Computed values

PET-OMAD-S (machine-learned potential) predicts that TaCuGa2 (P4/mmm) has a volume of 14.4 Å³/atom.
PET-OMAD-S (machine-learned potential) predicts that Ca2Cu2SbAs (No. 187) has a volume of 21.0 Å³/atom.
rev-vdW-DF2 gives silicon(IV) bromide (SiBr4) (No. 121) a volume of 33.7 Å³/atom. In experiments on SiBr4 (P21/c), the volume is 33.91 Å³/atom (147 K, diffraction).
PET-OMat-S (machine-learned potential) gives AgGaSSe (I212121) a volume of 23.9 Å³/atom.
PET-OMat-S+D3(BJ) (machine-learned potential) gives Be2SnGeP4 (No. 82) (-1% (001) biaxial strain) a volume of 18.0 Å³/atom.
DFT-r2SCAN predicts that Zr2Zn3Al (Pmm2) has a volume of 17.2 Å³/atom.
DFT-r2SCAN predicts that RbMgSbBr6 (P312) has a volume of 37.2 Å³/atom.
DFT-PBEsol gives Na2SiTeO6 (No. 146) a volume of 11.5 Å³/atom.
PET-OMat-S (machine-learned potential) gives MnP-type tungsten monophosphide (No. 62) (-1% (010) biaxial strain) a volume of 14.5 Å³/atom. Measurements on unstrained WP (Pnma) find a volume of 14.39 Å³/atom (diffraction).
rVV10 gives Nb2SeS3 (No. 164) a volume of 20.7 Å³/atom.
DFT-r2SCAN gives SrTiO3 (R-3) a volume of 13.3 Å³/atom. In experiments on SrTiO3 (Pm-3m), the volume is 11.91 Å³/atom (diffraction).
DFT-r2SCAN predicts that CsLiTeCl6 (No. 149) (at a pressure of 4 GPa) has a volume of 27.1 Å³/atom.